CaAg2 in Imma, +3% biaxial strain in the (010) plane / r2SCAN (remark: without LO-TO splitting) / highest-frequency Γ mode without LO–TO splitting: 196 cm^-1
GaAl$_{3}$Sb$_{3}$As in Pmm2, -0.75% biaxial strain in the (100) plane / r2SCAN (remark: without LO-TO splitting) / highest-frequency Γ mode without LO–TO splitting: 351 cm^-1
Ca$_{3}$CuAl$_{3}$Si$_{2}$ in P$\bar{6}$2m / MACE-MPA-0 (machine-learned potential) (remark: without LO-TO splitting) / highest-frequency Γ mode without LO–TO splitting: 280 cm^-1
AlVO$_{4}$ in F$\bar{4}$3m, -1% biaxial strain in the (001) plane / PBEsol (remark: without LO-TO splitting) / highest-frequency Γ mode without LO–TO splitting: 1023 cm^-1
BSCl in P2$_{1}$/m / PET-MAD-S 1.6+D3(BJ) (machine-learned potential) (remark: without LO-TO splitting) / highest-frequency Γ mode without LO–TO splitting: 899 cm^-1
CaPbTe$_{2}$ in R$\bar{3}$m / LDA (remark: without LO-TO splitting) / highest-frequency Γ mode without LO–TO splitting: 183 cm^-1
Cs2La2ZnCdSe6 in Amm2, on the lattice of Cs2La2ZnCdTe6 / r2SCAN (remark: without LO-TO splitting) / highest-frequency Γ mode without LO–TO splitting: 221 cm^-1
Ta2NiAl3 in P63/mmc / HSE06 (remark: without LO-TO splitting) / highest-frequency Γ mode without LO–TO splitting: 552 cm^-1
HfCrN in P4/nmm / PBEsol (remark: without LO-TO splitting) / highest-frequency Γ mode without LO–TO splitting: 573 cm^-1
TiTe$_{3}$ in Cmcm / LDA (remark: without LO-TO splitting) / highest-frequency Γ mode without LO–TO splitting: 258 cm^-1
Cu$_{3}$SbS$_{4}$ in P$\bar{4}$3m / r2SCAN (remark: without LO-TO splitting) / highest-frequency Γ mode without LO–TO splitting: 304 cm^-1 [experiment: Cu3SbS4 (I-42m): highest zone-centre phonon = 344 cm⁻¹ (film, Raman)]
HfPtS$_{4}$ in P$\bar{3}$m1 / r2SCAN+D3(BJ) (remark: without LO-TO splitting) / highest-frequency Γ mode without LO–TO splitting: 343 cm^-1
Heusler FeCo$_{2}$Ga, +1.6% biaxial strain in the (001) plane / PBEsol (remark: without LO-TO splitting) / highest-frequency Γ mode without LO–TO splitting: 260 cm^-1
TiCu$_{2}$Al in Fm$\bar{3}$m, +2% biaxial strain in the (110) plane / r2SCAN (remark: without LO-TO splitting) / highest-frequency Γ mode without LO–TO splitting: 304 cm^-1
laitakarite (Bi$_{4}$Se$_{3}$), +1% biaxial strain in the (0001) plane / rVV10 (remark: without LO-TO splitting) / highest-frequency Γ mode without LO–TO splitting: 150 cm^-1
Fe$_{3}$PbGe$_{2}$ in P$\bar{6}$m2, on the lattice of Fe3Sn2Pb / MACE-MPA-0 (machine-learned potential) (remark: without LO-TO splitting) / highest-frequency Γ mode without LO–TO splitting: 187 cm^-1
Zr4GeSi in I422, -4.5% biaxial strain in the (100) plane / HSE06 (remark: without LO-TO splitting) / highest-frequency Γ mode without LO–TO splitting: 359 cm^-1
alpha-AgGaO2 in R-3m / PBEsol (remark: without LO-TO splitting) / highest-frequency Γ mode without LO–TO splitting: 653 cm^-1 [experiment: highest zone-centre phonon = 674 cm⁻¹ (3-layer polytype, powder, Raman)]
Pt$_{2}$CdAl in P4/mmm / PBEsol (remark: without LO-TO splitting) / highest-frequency Γ mode without LO–TO splitting: 346 cm^-1
Y$_{2}$SnAlC in P4/mmm / PBEsol (remark: without LO-TO splitting) / highest-frequency Γ mode without LO–TO splitting: 702 cm^-1
Ag$_{2}$ZnPbO$_{4}$ in I$\bar{4}$ / PBEsol (remark: without LO-TO splitting) / highest-frequency Γ mode without LO–TO splitting: 516 cm^-1
2H-VTe$_{2}$ / r2SCAN+rVV10 (remark: without LO-TO splitting) / highest-frequency Γ mode without LO–TO splitting: 290 cm^-1
LaYTl$_{2}$S$_{4}$ in P2/m / PBEsol (remark: without LO-TO splitting) / highest-frequency Γ mode without LO–TO splitting: 260 cm^-1
Y$_{2}$PtZn in Amm2 / PET-OMAD-S (machine-learned potential) (remark: without LO-TO splitting) / highest-frequency Γ mode without LO–TO splitting: 186 cm^-1
CaZnP in C2/m / HSE12s (remark: without LO-TO splitting) / highest-frequency Γ mode without LO–TO splitting: 287 cm^-1
MgZn$_{4}$Se$_{5}$ in I$\bar{4}$m2, -4.5% biaxial strain in the (001) plane / r2SCAN+D4 (remark: without LO-TO splitting) / highest-frequency Γ mode without LO–TO splitting: 370 cm^-1
HfTa$_{4}$ in C2/m / MACE-MPA-0 (machine-learned potential) (remark: without LO-TO splitting) / highest-frequency Γ mode without LO–TO splitting: 122 cm^-1
RbScO$_{2}$ in P6$_{3}$/mmc, at 3 GPa / r2SCAN (remark: without LO-TO splitting) / highest-frequency Γ mode without LO–TO splitting: 614 cm^-1
AgCu$_{2}$PS$_{4}$ in Pmn2$_{1}$, -1.6% biaxial strain in the (001) plane / r2SCAN (remark: without LO-TO splitting) / highest-frequency Γ mode without LO–TO splitting: 512 cm^-1
ScZrP$_{2}$ in R$\bar{3}$m / PBEsol (remark: without LO-TO splitting) / highest-frequency Γ mode without LO–TO splitting: 354 cm^-1
1T-TaTe2 in P-3m1 / LDA+SOC (remark: without LO-TO splitting) / highest-frequency Γ mode without LO–TO splitting: 219 cm^-1
gurimite (Ba$_{3}$V$_{2}$O$_{8}$) / PBEsol (remark: without LO-TO splitting) / highest-frequency Γ mode without LO–TO splitting: 861 cm^-1